Calculated properties

At the PET-MAD-S 1.6 (machine-learned potential) level, Ga5PAs3Sb in Cm shows a lowest zone-centre optic mode frequency (negative when imaginary) of 63.18 1/cm.

At the PBE+D3(BJ) level, trigonal NbReS2Se2 in P3m1 shows a DOS within ~0.2 eV of EF of 0.787 states/eV per atom.

According to PBE+U, RbScMnF6 in Imma has a largest atomic spin magnetic moment of 4.670 μB.

Experimentally, unstrained CuAlS2 (I-42d) has a volume of 18.57 Å³/atom (diffraction). At the MACE-MPA-0 (machine-learned potential) level, chalcopyrite CuAlS2 in I-42d (+4.5% uniaxial strain along [100]) shows a mean atomic volume of 19 Å³ per atom.

According to SevenNet-l3i5 (machine-learned potential), tetragonal Ba2ZrSnO6 in P4/mmm has a VRH shear modulus G of 88.76 GPa, a modulus of elasticity (Hill average) of 221.7 GPa, a Poisson's ratio from the Hill-averaged bulk and shear moduli of 0.249, a longitudinal sound velocity vl (polycrystalline) of 6.432 km/s, a vt (polycrystal) of 3.719 km/s and a θD from elastic constants of 498.1 K.

According to GGA-PBEsol, LiCu6Cd in P4/mmm has a mean atomic volume of 12 Å³ per atom.

At the PET-OMAD-S (machine-learned potential) level, monoclinic Ti4V3N7 in C2/m shows a VRH shear modulus G of 144.6 GPa, a modulus of elasticity (Hill average) of 368.6 GPa, a Poisson's ratio from the Hill-averaged bulk and shear moduli of 0.275, a longitudinal sound velocity vl (polycrystalline) of 8.907 km/s, a vt (polycrystal) of 4.962 km/s and a θD from elastic constants of 792.7 K.

According to PET-OMAD-S (machine-learned potential), orthorhombic TiW in Cmmm (under biaxial strain of +3% in the (010) plane, other dimensions fixed) has an E_strained − E_unstrained of 32.47 meV per atom and a direction-averaged in-plane stress σip (positive for tension) of 10.43 GPa.

At the HSE06@PBE level, trigonal SnPtS2Se2 in P3m1 (uniaxially strained by +2.4% along [1-100]) shows a calculated minimum direct energy gap of 1.776 eV.

According to r²SCAN, orthorhombic AgCo3 in Pmmm has a calculated VBM–CBM gap of 0.0 eV.

According to r²SCAN, monoclinic Pb3CdSe4 in C2/m (biaxially strained by +3% in the (100) plane) has an average electron effective mass of 0.22 m_e.

At the GGA-PBE level, tetragonal lead scandium niobate in P4/mmm (remark: doubtful) shows an average electron effective mass of 0.45 m_e.

Experiment gives AgF (Fm-3m) a density of 7.076 g/cm³ (293 K) and a = 4.92 Å (cF8). At the DFT-LDA level, rock-salt silver fluoride in Fm-3m shows a calculated density of 7.665 g/cm³, a nearest-neighbor distance averaged over all atoms of 2.395 angstrom, a cell length a of 4.790 angstrom and a mean F-site bond distance (CN = 6) of 2.395 angstrom.

According to GGA-PBE, orthorhombic magnesium tin nitride in Ima2 has a cell length a of 5.860 angstrom, a unit-cell edge length b of 8.293 angstrom, a lattice parameter c of 5.718 angstrom, a calculated density of 4.088 g/cm³ and a nearest-neighbor distance averaged over all atoms of 2.034 angstrom.

According to GGA-PBE, hexagonal MnFeAs in P-62m (biaxially strained by -1.5% in the (10-10) plane) has a net magnetization of 1.5 Bohr magnetons per atom.

At the GGA-PBEsol level, wurtzite magnesium sulfide shows an average electron effective mass of 0.25 m_e.